orthorhombic InS [Pnnm], (010) surface, 5.3 Å film / hybrid DFT (HSE06) / theoretical band gap: 0.00 eV; vs experimental value: bulk InS (Pnnm): band gap 1.9 eV (single crystal, 300 K, optical measurements)
magnesium germanium nitride [#160], C_N (next to 3 Ge and 1 Mg), 1 in 14 / DFT (PBE) / theoretical widest gap near the Fermi level: 0.732 eV / theoretical gap between filled and empty levels: 0.000 eV; vs experimental value: MgGeN2 (Pna21): band gap 4.28 eV (film, optical transmittance)
Se4SnZr [#164], Va_Se^0 (site 2 of 4), 36-atom cell, from the pure elements / DFT-LDA (remark: doubtful: it includes the strain energy of another functional's geometry) / formation energy: 2.90 eV
HfS6Zr2 [#164], Bi_Hf, 1 in 4 / rev-vdW-DF2 (remark: doubtful) / net spin moment of the cell: 0.285 μB / largest spin moment on one atom: 0.027 μB